First-principles data

CoNi3Si8 [Pm-3m], neutral interstitial Si (Si_i), 24-atom cell by GGA-PBE => largest host-atom relaxation distance 0.326 Å
wurtzite CdSe [P63mc] by GGA-PBE => unit-cell edge length a 4.387 Å, c-axis length 7.160 Å, theoretical density 5.325 g/cm³, mean NN distance 2.685 Å, shortest interatomic contact 2.685 Å; vs measured: a = 4.309, c = 7.021 Å (hexagonal), density 5.66 g/cm³ (cadmoselite, wurtzite type, X-ray density)
Si5C [I-4m2], Co substituting for Si (Co_Si) (site 2 of 3), 1 in 45 by r²SCAN (remark: doubtful: this method may have relaxed the cell to another structure than the given one) => energy of substitution 0.6 eV
Hf2Ti3CN4 [R3m], B substituting for N (B_N) (site 3 of 4), 25% B by revPBE (remark: doubtful: the average over energy may be far from the value at the Fermi level itself, and can even change the other way) => near-Fermi-level density of states (DOS, window half-width ≈ 0.4 eV) 0.365 states/eV per atom
wurtzite CdTe [P63mc], (10-10) surface, 16.2 Å film by GGA-PBE => mean NN distance 2.826 Å, film thickness (nucleus to nucleus) 13.99 Å, shortest interatomic contact 2.740 Å
TaWMo3P5 [P3m1], neutral Mo vacancy (site 1 of 3), 30-atom cell, from the pure elements by MACE-MPA-0 (machine-learned potential) => E_form 1.8 eV
Y2Hf2O7 [C2/m], (010) surface, 4.7 Å film by GGA-PBEsol => theoretical bandgap 3.2 eV
Ti2MoSi6 [C222], neutral O interstitial (O_i), 36-atom cell by r²SCAN => near-Fermi-level density of states (DOS, window half-width ≈ 0.4 eV) 0.294 states/eV per atom
HfWC(11-20) slab [P3m1], 6.2 Å film by GGA-PBE => mean NN distance 2.103 Å, film thickness (nucleus to nucleus) 4.756 Å, shortest interatomic contact 2.000 Å
InGaPAs [R3m], S substituting for P (S_P), 1 in 7 by DFT-LDA (remark: doubtful) => energy of substitution -0.1 eV
InBP2(11-20) slab [R3m], 7.3 Å film by GGA-PBEsol => surface energy per unit area 0.2 J/m2
ZrN [P6_3/mmc] by optB86b-vdW (remark: doubtful) => avg. Fermi velocity v_F 4.789 10⁵ m/s
CoNi3(0001) slab [P6_3/mmc], 4.0 Å film by WC (remark: doubtful: it includes the strain energy of another functional's geometry) => surface energy per unit area 2.2 J/m2
SiC(10-10) slab [P6_3/mmc], 12.5 Å film by GGA-PBE => mean NN distance 2.012 Å, film thickness (nucleus to nucleus) 11.40 Å, shortest interatomic contact 1.971 Å
HfO2 [Pbca], (001) surface, 5.1 Å film by r²SCAN => electron affinity 3.9 eV; vs measured: HfO2 (phase not stated): electron affinity 2.7 eV
AgCuIn4 [I422], Li substituting for Cu (Li_Cu), 1 in 4 by r²SCAN => near-Fermi-level density of states (DOS, window half-width ≈ 0.4 eV) 0.360 states/eV per atom
CaV2O6(110) slab [C2/m], 6.8 Å film by GGA-PBE => electron affinity 4.7 eV
In2SeS(100) slab [Pmn2_1], 8.2 Å film by GGA-PBE => mean NN distance 2.535 Å, film thickness (nucleus to nucleus) 6.839 Å, shortest interatomic contact 2.412 Å
CaHfNP(11-20) slab [R3m], 7.0 Å film by rev-vdW-DF2 => electron affinity 3.2 eV
VMn3O8 [R-3m], freestanding sheet, 2 layers by PBE+D3(BJ) => total magnetic moment per atom 0.8 μ_B/atom
Ga3AlP2As2 [P3m1], neutral Ga-on-As antisite (site 2 of 2), 32-atom cell, from the pure elements by MACE-MPA-0 (machine-learned potential) => E_form 1.4 eV
WTe2 [Pmn21], sheet, 2 layers by DFT-LDA => work function 4.6 eV; vs measured: WTe2 (Pmn21): work function 4.9 eV ((001) face, laser ARPES)
TaWN2(100) slab [Imm2], 5.8 Å film by optB88-vdW => work function 4.8 eV
SnGe3(11-20) slab [P3m1], 8.4 Å film, hydrogen-capped by DFT-LDA => electron affinity 3.5 eV
hexagonal ReB2, P substituting for B (P_B), 1 in 16 by GGA-PBEsol => near-Fermi-level density of states (DOS, window half-width ≈ 0.4 eV) 0.171 states/eV per atom
RhCo4(110) slab [I4/m], 4.0 Å film by GGA-PBEsol => spin polarisation in the vicinity of the Fermi level -59.06 %, maximum site-projected spin moment 1.976 μ_B
HfPtSi2(100) slab [Pmn2_1], 4.1 Å film by GGA-PBE => near-Fermi-level density of states (DOS, window half-width ≈ 0.2 eV) 0.431 states/eV per atom
MgZnO2 [P3m1], (11-20) surface, 9.9 Å film by PW91 => surface energy per unit area 1.3 J/m2
TiSi [Cmmm], neutral Si-on-Ti antisite (Si_Ti), under +0.8% of biaxial strain in the (010) plane, 32-atom cell, Si-rich by GGA-PBEsol => E_form -0.1 eV
Sb2S3 [R-3m], sheet, 2 layers by MS2 => VBM depth below vacuum 5.7 eV
HfZrO4 [P-4m2], neutral O vacancy (next to 2 Zr), 48-atom cell by GGA-PBEsol => largest host-atom relaxation distance 0.175 Å
CsK3Ag2SbBi [Pm] by DFT-LDA (remark: doubtful: it includes the strain energy of another functional's geometry) => ΔE_mix vs. Amm2 K4Ag2SbBi and Amm2 Cs4Ag2SbBi 12.21 meV/atom